Computed values

r2SCAN meta-GGA run on Lu2MoFe3 (R-3m) finished: K0 = 114 GPa
r2SCAN meta-GGA run on trigonal Pd2Co3O7 (P3) finished: K0 = 219 GPa
r2SCAN+U run on SrCr3O4 (Pm-3n) finished: K0 = 152 GPa
r2SCAN meta-GGA run on SrCdGa4O8 (Imm2) finished: K0 = 102 GPa
r2SCAN meta-GGA run on hexagonal AlTi2N (P6_3/mmc) finished: K0 = 168 GPa [experimental value: bulk modulus 169 GPa (powder, synchrotron X-ray diffraction in a diamond anvil cell to about 50 GPa)]
r2SCAN meta-GGA run on tetragonal Ru16TaSi15 (P4/mmm) finished: K0 = 278 GPa
r2SCAN+U run on orthorhombic TaRuNiO6 (Pmn2_1) finished: K0 = 208 GPa
r2SCAN meta-GGA run on L12 Ni3Ti (Pm-3m) finished: K0 = 213 GPa